Computed values

Formula & Symmetry & Case & Theory & Remark & Result & experiment \\
\hline
Ag$_2$CdSiS$_4$ & Pmn2$_1$, no. 31 & - & DD-r2SCANH with spin-orbit coupling & - & calculated band-gap energy 2.64 eV & band gap 2.56 eV (powder, diffuse reflectance) \\
Ho2MgSn2 & P4/mbm & - & r2SCAN+rVV10 & - & E$_{form}$ -0.73 eV atom⁻¹ & - \\
Ba$_4$SrBi$_3$O$_{12}$ & Im$\bar{3}$m, no. 229 & (100) surface plane & DFT (r2SCAN) & perhaps lowered by a distortion & surface energy 0.81 J/m2 & - \\
ordered TiGe$_{0.5}$Si$_{0.5}$ & P2$_1$/m, no. 11 & - & isotropic Eliashberg theory in r2SCAN & - & superconducting transition temperature from isotropic Eliashberg theory 0.0 K & - \\
Sc$_6$ZnTe$_2$ & P$\bar{6}$2m, no. 189 & (11$\bar{2}$1) surface plane & DFT (r2SCAN) & - & surface energy 1.11 J/m2 & - \\
Pt$_5$B$_2$ & C2/c, no. 15 & wavelength: 633, thickness: 10 & DFT-PBEsol & - & minimum plasma energy over polarizations 4.62 eV; ratio of the second-largest to the largest principal plasma energy 0.94; R(633 nm) 55 %; −Re(ε)/Im(ε) at a wavelength of 633 nm 0.15; lightness in CIE L*a*b* colour space 76; redness (a*) 1 & - \\
CaGa & Cmcm, no. 63 & - & r2SCAN+rVV10 & - & total magnetic moment per atom 0.00 μB/atom & - \\
SbAsTe$_3$ & C2/m, no. 12 & temperature: 900, carriers: electrons, doping: 19 & DFT (r2SCAN) & - & polar optical phonon (POP) fraction of intrinsic electron scattering at 900 K 80 %; intrinsic electron–polar-phonon scattering rate at 900 K 90.4 per ps; σ (AMSET, n$_e$ = 10¹⁹ cm⁻³, T = 900 K) 362 S/cm; electron deformation potential 2.4 eV; optical dielectric constant (AMSET input) 33.8 & - \\
ZrTaNi$_6$ & P$\bar{6}$m2, no. 187 & - & the Boltzmann equation for a metal (on r2SCAN's electron-phonon coupling, with PBEsol's spin-orbit correction) & - & electron MFP at 300 K (r²SCAN, incl. SOC correction if any) 10.7 nm; r2SCAN electron-phonon resistivity at 300 K, SOC-corrected where applicable 25.65 uOhm cm; r2SCAN resistivity of a square wire of width 8 nm at 300 K, including any spin-orbit correction 29.4 uOhm cm; Drude scattering time τ at 300 K 20.7 fs; resistivity along the most resistive direction divided by that along the least resistive (r²SCAN, any spin-orbit correction included) 1.98; electrical resistivity due to phonon scattering at 300 K in the direction of highest conductivity (r²SCAN plus any spin-orbit coupling correction) 17.21 uOhm cm & - \\
Mg$_2$Ga$_2$Te$_5$ & P$\bar{3}$m1, no. 164 & - & hybrid DFT (HSE06) & - & calculated band-gap energy 0.76 eV & - \\
DyTh$_3$Pd$_{12}$ & P$\bar{3}$m1, no. 164 & - & r2SCAN, from the optical spectrum & - & ω$_p$,intra 3.16 eV & - \\
Ti2V2C3 & C2/c & - & DFT (r2SCAN) & - & bulk elastic modulus 213 GPa & - \\
TiGeO$_3$ & R$\bar{3}$, no. 148 & - & HSE06+D3 & - & maximum phonon frequency ω$_{max}$ at Γ (HSE06, no NAC) 726 cm^-1; fraction of the total IR intensity in the strongest line (HSE06) 26 %; HSE06 I$_{IR}$ of the most intense line 2003 km/mol per formula unit; summed intensity of all IR-active modes per unit volume with the HSE06 hybrid functional 112.80 km/mol per Å³ & - \\
rhombohedral antimony telluride & R$\bar{3}$m, no. 166 & - & vdW-DF-cx & - & total magnetic moment per atom 0.00 μB/atom & - \\
TlI & Fm-3m & - & a learned potential, harmonic, on a structure that the potential relaxed and DFT didn't & - & frequency of the softest zone-centre optic mode with a machine-learning interatomic potential (negative when imaginary) 59 cm^-1; maximum phonon frequency at Γ from a machine-learned interatomic potential (no NAC) 59 cm^-1; lowest phonon frequency at cell-doubling wavevectors from a machine-learning potential (negative if imaginary) 12 cm^-1; most negative phonon frequency (MLIP, 0 if no imaginary modes) 0 cm^-1; highest phonon frequency from a machine-learned interatomic potential 97 cm^-1; ⟨ω$_{ph}$⟩ (ML potential) 49 cm^-1 & TlI (CsCl type, Pm-3m): zone-centre TO phonon 52 cm⁻¹ \\
Ba$_2$CoO$_4$ & Pnma, no. 62 & - & DFT (r2SCAN) & - & maximum local moment m$_{max}$ 2.90 μB; magnetization 0.00 T; energy by which FM order is favored over the best competing order -19 meV per magnetic atom & Ba2CoO4 (monoclinic, P21/c): ordered moment 2.69 μB (single crystal, for Co, 5 K, single-crystal neutron diffraction) \\